Calculated properties

Formula	Space group	System	experiment	Method	Remark	Result
(010) PtPd₅GeSi₂ surface	Amm2	film 11.2 angstroms in thickness	-	HSE12s	-	WF 4.6 eV
SrCa2Te3	P-3m1	(10-10) surface, 11.8 Å film	-	GAM	-	IP 3.6 eV
Zr2Ti2PdAu	I-4m2	-	-	DFT (PBEsol)	-	speed of sound (longitudinal, polycrystalline) 4.667 km s⁻¹; transverse acoustic velocity vT in polycrystalline form 2.153 km s⁻¹; Debye temperature from elastic wave velocities 274.9 K
(100) Pd₅Zn₂Al surface	I4/mmm	film 4.0 angstroms in thickness	-	HSE06 hybrid DFT	-	density of states within about 0.2 eV of the Fermi energy 0.320 states/eV per atom
Ru₂CoNi₃	P3m1	-	-	TM	doubtful: it includes the strain energy of another functional's geometry	E_form 0.1 eV atom⁻¹
(112̄0) ordered ScTe₀.₅Se₀.₅ surface	P6̄m2	film 9.7 angstroms in thickness	-	HISS	doubtful: it includes the strain energy of another functional's geometry	surface formation energy 0.8 J/m^2
(101̄0) Ca₆PdBi₂ surface	P6̄2m	film 7.2 angstroms in thickness	-	BEEF-vdW	doubtful: it includes the strain energy of another functional's geometry	surface formation energy 0.5 J/m^2
(112̄0) BaFeTeO₆ surface	P312	film 10.2 angstroms in thickness	-	HISS	-	computed band-gap energy 2.4 eV
Cs₃TaPo₄	I4̄3m	-	-	DD-RSH-CAM	-	computed band-gap energy 2.4 eV
Ca₂AlGaO₅	P1	-	-	r2SCAN meta-GGA	-	volume 12 Å3/atom
SiO2	P21/c	(001) surface, 4.1 Å film	bulk SiO2 (P42/mnm): optical gap = 8.75 eV (single crystal, 290 K, optical absorption threshold)	HSE06 hybrid DFT	-	computed minimum direct energy gap 7.382 eV
MgBePb₂P₄	I4̄	-	-	HSE06 hybrid DFT	-	volume 23 Å3/atom
CaZnO₂	P3₁21	-	-	r2SCAN meta-GGA	-	lattice constant a 5.466 angstrom; c-axis lattice parameter 6.373 angstrom
ordered Cd₀.₇₅Zn₀.₂₅Te	P4̄m2	-	-	HSE06 hybrid DFT	-	computed widest band gap in the vicinity of the Fermi level 1.617 eV; computed energy gap between occupied and unoccupied states 1.617 eV
In4PAs2Sb	P-42m	neutral Sb-on-As antisite, 32-atom cell	-	HSE06 hybrid DFT	-	computed widest band gap in the vicinity of the Fermi level 0.332 eV; computed energy gap between occupied and unoccupied states 0.332 eV
Ni₄Au₂Si₇	-	(001)-oriented film, thickness ~8 Å, Co replacing the outermost Ni atoms	-	DFT (PBEsol)	-	mean NN distance 2.292 angstrom; out-of-plane distance between the outermost atoms 6.002 angstrom; nearest-neighbour distance from a substitution site to the rest of the slab 2.220 angstrom
NaAlP2Se6	-	As substituting for P in a sheet, 25% As	-	MS0	-	IP 6.4 eV
Hf₃Ta₃NbC₇	P1	neutral Hf vacancy defect (v_{Hf}) (site 3 of 3), 28-atom simulation cell, with respect to the elemental phases	-	r²SCAN+D3(BJ)	-	defect formation energy 6.6 eV
Sc3InCr2O12	Amm2	-	-	DD-r²SCANH	-	median of the optical transition energies 7.715 eV
SrLaPt₂As₂	P3̄m1	-	-	PET-OMat-S (machine-learned potential)	-	min. optical phonon freq. at Γ (imag. as negative) 52.60 cm^-1
(101) RuAl₈ surface	I4/mmm	film 14.2 angstroms in thickness	-	HSE06 hybrid DFT	-	density of states within about 0.2 eV of the Fermi energy 0.336 states/eV per atom
ordered Hf₃.₅Ti₀.₅C₃N	Cm	neutral N vacancy defect (v_{N}) (site 1 of 2), 32-atom simulation cell, with respect to the elemental phases	-	rMS-RPBEl	doubtful: it includes the strain energy of another functional's geometry	defect formation energy 3.1 eV
MoTlO₄	Cmmm	-	-	r2SCAN meta-GGA	-	magnetization M 0.2 μ_B/atom
(100) wurtzite-derived Mg₂SbN₃ surface	-	film 10.3 angstroms in thickness	-	HSE12	doubtful: it includes the strain energy of another functional's geometry	surface formation energy 1.4 J/m^2
ordered Sn₀.₅Ge₀.₅Si₂N₄	I4̄	-	-	revTPSS	-	computed widest band gap in the vicinity of the Fermi level 2.760 eV; computed energy gap between occupied and unoccupied states 2.760 eV
ordered Cs₀.₂₅Rb₀.₂₅K₀.₅Cl	P2/m	neutral Cl vacancy defect (v_{Cl}) (next to 1 Cs, 3 K and 2 Rb), periodic cell with 32 atoms	-	r2SCAN meta-GGA	-	mean outward relaxation of the nearest neighbours around the defect 0.042 angstrom; maximum displacement of a host atom from its unrelaxed position 0.082 angstrom
(010) CaPtSi surface	Pnma	film 6.5 angstroms in thickness	-	HSE06 hybrid DFT	-	WF 3.4 eV
Ca2LaCu4Ga2	C2/m	-	-	vdW-DF	-	density of states within about 0.4 eV of the Fermi energy 0.594 states/eV per atom
delta-AuSn	P63/mmc	Pd substituting for Sn, 25% Pd	-	r2SCAN meta-GGA	-	density of states within about 0.4 eV of the Fermi energy 0.443 states/eV per atom
BaAuSn	Imm2	neutral interstitial O atom (Oᵢ), periodic cell with 24 atoms	-	HSE06 hybrid DFT	-	density of states within about 0.4 eV of the Fermi energy 0.241 states/eV per atom
(110) Y₅Au₄Al surface	P4/mmm	film 5.0 angstroms in thickness	-	GAM	doubtful: it includes the strain energy of another functional's geometry	surface formation energy 1.1 J/m^2
Sc₂InN₃	Pmmm	neutral N vacancy defect (v_{N}) (site 1 of 4), 24-atom simulation cell, with respect to the elemental phases	-	SOGGA11	-	defect formation energy 2.2 eV